Calculated properties

tetragonal RbKCaH<sub>4</sub> in #107
functional: revTPSS
ΔH<sub>f</sub>: -0.41 eV per atom

cubic MoCu<sub>2</sub> in #227
functional: EAM (force field)
V/N: 13.5 Å3/atom

orthorhombic Nb<sub>6</sub>Cu<sub>3</sub>Ag in #38, -2.25% biaxial strain in the (010) plane
functional: PET-OMat-S (machine-learned potential)
energy relative to the unstrained structure: 14.57 meV per atom
direction-averaged in-plane stress σ<sub>ip</sub> (positive for tension): -6.568 GPa

hexagonal perovskite CsMgCl<sub>3</sub>
functional: DD-r2SCANH
calculated minimum direct band gap: 8.641 eV
experiment: band gap = 8.5 eV

tetragonal SrAuO<sub>2</sub> in #123
functional: optPBE-vdW
DOS near E<sub>F</sub> (about ±0.2 eV): 0.127 states/eV per atom

trigonal In<sub>2</sub>Te in #164
functional: HSE12s
calculated electronic band gap: 0.00 eV

delafossite AgAlO<sub>2</sub> in #166, -2.25% uniaxial strain along [1-100], other dimensions held
functional: SOGGA11-X
calculated minimum direct band gap: 6.239 eV

trigonal YScInN<sub>3</sub> in #156
functional: PET-OMAD-S (machine-learned potential)
ΔH<sub>f</sub>: -1.24 eV per atom

MnRh2Al3 in P4/mmm, +1% biaxial strain in the (110) plane
functional: DFT-PBEsol
V/N: 13.0 Å3/atom

tetragonal Mn<sub>2</sub>PdGe in #123
functional: DFT (r2SCAN)
DOS near E<sub>F</sub> (about ±0.2 eV): 0.485 states/eV per atom
average band velocity magnitude at E<sub>F</sub>: 5.739 10⁵ m/s
spin polarisation of the electronic states near the Fermi level: -9.41 %
maximum local spin moment: 4.071 μ_B

Pt2Cu5Ni in I4/mmm, -1% biaxial strain in the (100) plane
functional: hybrid DFT (HSE06)
energy relative to the unstrained structure: 1.949 meV per atom
direction-averaged in-plane stress σ<sub>ip</sub> (positive for tension): -2.728 GPa

tetragonal Ti<sub>2</sub>IrNiCu<sub>2</sub>Al<sub>2</sub> in #115
functional: BLYP
calculated electronic band gap: 0.00 eV